Simulation summary

Q: What does r2SCAN+U+rVV10 give for Cl6Fe3LiO2 in P-3m1?
A: The density ρ is 3.11 g/cm3 and the energy relative to competing phases is 141 meV/atom.

Q: What does DFT-r2SCAN give for Nb2Mn4Ga3C3 in C2/m?
A: The density ρ is 7.46 g/cm3, the cohesive energy E_c is 5.04 eV per atom and the density of states at the Fermi energy is 0.345 per eV per atom.

Q: What does DFT-r2SCAN give for CaO5ReSi in C2/c?
A: The largest atom-resolved magnetic moment is 1.22 Bohr magnetons, the magnetic polarization J is 0.00 T and the energy advantage of parallel spin alignment over the best alternative arrangement is -220 meV per magnetic atom.

Q: What does DFT-PBEsol give for Co2RhSb3 in P63/mmc?
A: The calculated band-gap energy is 0.00 eV.

Q: What does r2SCAN+rVV10 give for Sb2Si2Te in P2/c?
A: The density ρ is 4.89 g/cm3, the energy relative to competing phases is 79 meV/atom, the cohesive energy E_c is 3.51 eV per atom and the density of states at the Fermi energy is 0.09 per eV per atom.

Q: What does DFT-r2SCAN give for AsCa4Ga5 in R-3m?
A: The density ρ is 3.66 g/cm3, the energy relative to competing phases is 225 meV/atom, the cohesive energy E_c is 3.11 eV per atom and the density of states at the Fermi energy is 0.32 per eV per atom.

Q: What does DFT-r2SCAN give for Nb2O7Sn in Cm?
A: The cell volume per atom is 14.0 Å³ per atom.

Q: What does DFT-HSE06 give for BaCuScS3 in Cmcm?
A: The calculated lowest direct bandgap is 2.00 eV and the calculated E_gap with SO coupling is 1.76 eV.
Experimentally, it has an optical gap of 2.06 eV (at an unstated temperature, by diffuse reflectance, on a powder).

Q: What does r2SCAN+rVV10 give for CsInTe2 in I4/mcm?
A: The shear elastic modulus is 12 GPa and the modulus of elasticity is 29 GPa.

Task: estimate the r2SCAN+rVV10 result for ZrO(C2O4) in P4/nmm.
Answer: cell volume per atom 12.4 Å³ per atom

Q: What does r2SCAN+U+rVV10 give for F18Mn7O in P-1?
A: The largest atom-resolved magnetic moment is 4.16 Bohr magnetons and the magnetic polarization J is 0.00 T.

Q: What does DFT-r2SCAN give for CaRuSe5Si in Pc?
A: The formation energy is -0.91 eV per atom.

Q: What does DFT-r2SCAN give for the (100) surface of BaSO4 in P-43m?
A: The valence band maximum below the vacuum level is 5.50 eV.

Task: estimate the DFT-r2SCAN result for RaOs2O6 in P-1.
Answer: energy relative to competing phases -37 meV/atom

Q: What does DFT-r2SCAN give for the (011) surface of FeNiAs2 in P21/m?
A: The vacuum work function is 4.98 eV.

Task: estimate the r2SCAN+rVV10 result for Ag3RuCl6 in P63/m.
Answer: net magnetization 0.00 μB/atom

Task: estimate the r2SCAN+rVV10 result for MgP4Pd5 in Pmm2.
Answer: cell volume per atom 15.6 Å³ per atom

Task: estimate the DFT-r2SCAN result for CaMnN2Zn(11-20) in P3m1.
Answer: valence band maximum below the vacuum level 4.18 eV

Q: What does DFT-r2SCAN give for GaSiW in P4/nmm?
A: The density ρ is 10.20 g/cm3, the energy relative to competing phases is 230 meV/atom, the cohesive energy E_c is 5.12 eV per atom and the density of states at the Fermi energy is 0.21 per eV per atom.

Q: What does DFT-r2SCAN give for the (10-11) surface of Y2Mn3Ge in R-3m?
A: The surface formation energy is 1.53 J/m2.

Task: estimate the r2SCAN+U result for Cs23O35Ti12 in Cm.
Answer: shear elastic modulus 13 GPa and modulus of elasticity 33 GPa

Task: estimate the DFT-r2SCAN result for Co3Ge in Immm.
Answer: cell volume per atom 11.5 Å³ per atom

Q: What does r2SCAN+rVV10 give for HfS4Sr2 in P2_1/c?
A: The density ρ is 4.43 g/cm3, the energy relative to competing phases is 65 meV/atom and the cohesive energy E_c is 5.43 eV per atom.

Task: estimate the r2SCAN+U result for F2O4V3 in Pmn2_1.
Answer: K_0 191 GPa